Simulation summary

Ge1 Nb1 O8 Si1 Y1 (#119) / SevenNet-l3i5 (machine-learned potential) / bulk modulus B: 195 GPa
beta-Sn3N4 (#176) / PET-OMat-S (machine-learned potential) / bulk modulus B: 110 GPa; vs experiment: Sn3N4 (Fd-3m): bulk modulus 158 GPa (powder, high-pressure X-ray diffraction in argon)
Mg4As2O9 (P-3c1) / PET-MAD-S 1.6 (machine-learned potential) / bulk modulus B: 162 GPa
Cl6 Cs2 Na1 Y1 (#225) / PET-MAD-S 1.6 (machine-learned potential) / bulk modulus B: 21 GPa